Computed values

When Bi2ScAlO6 [P4/mmm] (at 4 GPa) is calculated with PBE, the theoretical band gap is 0.90 eV.
We ran PBE on MgGeN$_2$ [R$\bar{3}$m] and found that its theoretical band gap is 2.25 eV. Measurements on MgGeN2 (Pna21) find a band gap of 4.28 eV (film, optical transmittance).
We ran r²SCAN+rVV10 on ordered K$_{0.5}$Na$_{0.5}$GaO$_2$ [C2/m] and found that its theoretical band gap is 3.67 eV.
When ordered In$_{0.25}$Ga$_{0.5}$Al$_{0.25}$As [Pm] (+2.4% uniaxial strain along [010]) is calculated with HSE06@PBE, the theoretical band gap is 1.15 eV.
When Ga$_2$S$_3$ [R$\bar{3}$c] (+3.6% biaxial strain in the (0001) plane, other dimensions held) is calculated with mBJ, the theoretical band gap is 1.05 eV. As measured, unstrained Ga2S3 (α, monoclinic, Cc) has an optical gap of 3.44 eV.
When a 2D sheet of ordered W$_{0.5}$Mo$_{0.5}$Se$_2$ (+1% biaxial strain in its plane) is calculated with r²SCAN, the theoretical band gap is 1.46 eV.
When ordered AlP$_{0.5}$As$_{0.25}$Sb$_{0.25}$ [Pmm2] is calculated with MS2, the theoretical band gap is 0.84 eV.
We ran HSE06@PBE on LiOH [P4/nmm] (+1.5% uniaxial strain along [100]) and found that its theoretical band gap is 6.11 eV.
When CdI2-type CoBr$_2$ (no spin) is calculated with LDA (VWN), the theoretical band gap is 0.00 eV. In experiments on CoBr2 (P-3m1), the band gap is 3.0 eV (film, 1 layer, scanning tunnelling spectroscopy).
When LiCaBr$_3$ [Pm$\bar{3}$m] is calculated with HSE06@PBE, the theoretical band gap is 4.01 eV.
We ran HSE06 on NbN [I4$_1$md] and found that its theoretical band gap is 0.81 eV. In experiments on NbN (phase not stated), the band gap is 0 eV (a metal, no gap).
We ran HSE06 on Al2PSb [R3m] (at 2 GPa) and found that its theoretical band gap is 1.06 eV.
When ordered Cd$_{0.25}$Zn$_{0.75}$O [P3m1] is calculated with HSE06@PBE, the theoretical band gap is 1.67 eV. When Cd0.25Zn0.75O (alloy, P63mc) is measured, the band gap is 2.46 eV (film, near-band-edge luminescence).
We ran HSE06 on GeBi$_3$SbTe$_7$ [P3m1] (at 4 GPa) (remark: doubtful: the step to a band edge, which was taken from another method's bands, may not hold here) and found that its theoretical band gap is 0.39 eV.
We ran GFN1-xTB (tight binding) on Ge$_5$Si [P3m1] and found that its theoretical band gap is 0.23 eV.
When AuAg$_3$In$_3$Ga [Amm2] (-2% biaxial strain in the (010) plane) is calculated with PBE, the theoretical band gap is 0.00 eV.
When ordered W$_{0.25}$Mo$_{0.75}$O$_3$ [Pm] is calculated with PBE+rVV10L, the theoretical band gap is 1.42 eV.
When Hf2ZrTiSi4 [Pm] is calculated with r²SCAN, the theoretical band gap is 0.00 eV.
When layered lithium cobalt oxide [R-3m] is calculated with GW (G0W0@PBE), the theoretical band gap is 2.05 eV.
We ran LDA on W4Se5Te3 [P3m1] (-1% uniaxial strain along [1-100]) and found that its theoretical band gap is 0.55 eV.
When BaMnSb$_2$ [I4/mmm] (+0.75% uniaxial strain along [110]) is calculated with r²SCAN, the theoretical band gap is 0.00 eV.
When ordered AlP$_{0.4}$As$_{0.6}$ [R3m] is calculated with HSEsol, the theoretical band gap is 1.91 eV.
When FePd$_2$Pt [Pmmm] (+0.8% uniaxial strain along [010]) is calculated with PBEsol, the theoretical band gap is 0.00 eV.
When T′-La$_2$CuO$_4$ (on the lattice of La2PdO4) is calculated with PBEsol, the theoretical band gap is 0.00 eV.